Task: estimate the PET-OMat-S (machine-learned potential) result for Ag$_{3}$Cu$_{3}$Ga$_{2}$ (space group Pmmm, no. 47).
Answer: G$_{VRH}$ 22.56 GPa, isotropic Young's modulus in the Voigt–Reuss–Hill (VRH) scheme 62.92 GPa, Hill-averaged Poisson ratio 0.394, aggregate compressional wave velocity V$_{P}$ 3.792 km/s, transverse elastic wave velocity in the polycrystal 1.584 km/s and Debye temperature from elastic constants 215.9 K

Q: What does MACE-MPA-0 (machine-learned potential) give for MgOSc$_{2}$Ti (space group P4/mmm, no. 123) (remark: without LO-TO splitting)?
A: The highest Γ-point phonon frequency is 383 cm-1.

Experiment gives unstrained CuLaS3Sr (alloy, Pnma) a band gap of 1.86 eV (diffuse reflectance).
Task: estimate the r2SCAN meta-GGA result for CuLaS$_{3}$Sr (space group Cmcm, no. 63) (uniaxially strained by -0.8% along [010]).
Answer: theoretical band gap 1.7 eV

Task: estimate the r²SCANh result for Ac$_{2}$I$_{2}$Si (space group P$\bar{3}$m1, no. 164) (-1% equibiaxial strain in (0001)).
Answer: theoretical band gap 0.8 eV